Calculated properties

Compound & Symmetry & Theory & Volume [Å³/atom] & observed \\
\hline
Au2Bi & Fd-3m & PET-MAD-S 1.6 (machine-learned potential) & 22 & volume = 20.87 Å³/atom (diffraction) \\
Eu2OSe & R-3m & GGA-PBE & 22 & - \\